Simulation summary

r2SCAN meta-GGA run on BaIrO3 (Pm-3m) finished: volume = 13 Å³/atom; vs experimental value: volume 13.79 Å³/atom (diffraction)
GFN1-xTB (tight binding) run on alpha-Si3N4, +1% (0001) biaxial strain finished: volume = 12 Å³/atom; vs experimental value: unstrained Si3N4 (P31c): volume 10.49 Å³/atom (diffraction)